crystal & symmetry & system & functional & remark & result & observed \\
\hline
Ge2As2STe4 & R3m, rhombohedral & +1% biaxial strain in the (0001) plane & DFT-HSE06 & - & calculated min. direct gap 0.671 eV & - \\
W2Mo2S3Se5 & P3m1 & at 2 GPa & PBE+D3(BJ) & doubtful & relative permittivity εr (electronic contribution, averaged over directions) 13.80 & - \\
M'-YTaO4 & P2/c & +2% uniaxial strain along [010], other dimensions held & DFT-PBE & - & reciprocal of the direction-averaged inverse hole effective mass 2.574 m₀; energy difference ΔE with respect to the unstrained lattice 1.657 meV per atom; axial stress under uniaxial loading (tensile positive) 2.372 GPa & - \\
Cd6S3SeTe2 & P3m1, trigonal & - & PET-OMat-S (machine-learned potential) & without LO-TO splitting & top zone-centre optical mode 273 1/cm & - \\
ordered W0.5Mo0.5O3 & Pm, monoclinic & - & PET-OMAD-S (machine-learned potential) & doubtful: it includes the strain energy of another functional's geometry & energy relative to the P21/m ordering with 0% unlike pairs -2.048 meV per atom & - \\
BaSnHf2O6 & Pmm2 & +1.6% biaxial strain in the (001) plane & DFT-r2SCAN & - & average in-plane stress (tensile positive) 4.690 GPa & - \\
TaZn2 & Fd-3m, cubic & on the lattice of HfZn2 & DFT-PBEsol & - & nearest-neighbor distance averaged over all atoms 2.704 Å; mean distance between the tantalum site and the 16 closest atoms 3.031 Å & - \\
Ga4Sn3Pb & I-42m, tetragonal & at 1.5 GPa & DFT-PBEsol & - & volume change -2.615 % & - \\
IrSi & Pm-3m, cubic & - & DFT-PBE & without LO-TO splitting & top zone-centre optical mode 173 1/cm & - \\
alpha-quartz SiO2 & P3221 & at 1.5 GPa & GW (G0W0 from PBE) & - & calculated min. direct gap 9.420 eV & SiO2 (P42/mnm) at ambient pressure: optical gap = 8.75 eV (single crystal, 290 K, optical absorption threshold) \\
TaMn2 Laves phase & - & -3% biaxial strain in the (10-10) plane, other dimensions held & DFT-PBEsol & - & D(E) averaged from about 0.4 eV below to about 0.4 eV above EF 1.333 states/eV per atom; energy difference ΔE with respect to the unstrained lattice 48.16 meV per atom; average in-plane stress (tensile positive) -21.84 GPa & - \\
Fe3Sn & Fm-3m & spins alternating (110) planes & DFT-r2SCAN & - & volume 14.1 Å³ per atom & Fe3Sn (P63/mmc): volume = 13.98 Å³/atom (diffraction) \\
BiSbS3 & C2/m, monoclinic & - & DFT (LDA) & doubtful: it includes the strain energy of another functional's geometry & E_f -0.42 eV/atom & - \\
IrNi7Si4 & P-3m1, trigonal & - & PET-OMat-S (machine-learned potential) & - & E_f -0.50 eV/atom & - \\
CdAlGaS4 & P2, monoclinic & -1% uniaxial strain along [100] & DFT-PBE & - & unit-cell edge length a 5.578 Å; cell length b 10.35 Å; cell length c 5.652 Å; crystallographic density Dx 3.433 g/cc; nearest-neighbor distance averaged over all atoms 2.326 Å; d_min(Cd–first shell) 2.563 Å & - \\
Pb2CuTeO6 & I4/m, tetragonal & +1% biaxial strain in the (001) plane & DFT-r2SCAN & - & unit-cell edge length a 5.464 Å; cell length c 8.721 Å; crystallographic density Dx 8.949 g/cc; nearest-neighbor distance averaged over all atoms 2.091 Å; d_min(O–first shell) 1.925 Å; maximum first-shell bond length around oxygen 1.990 Å & - \\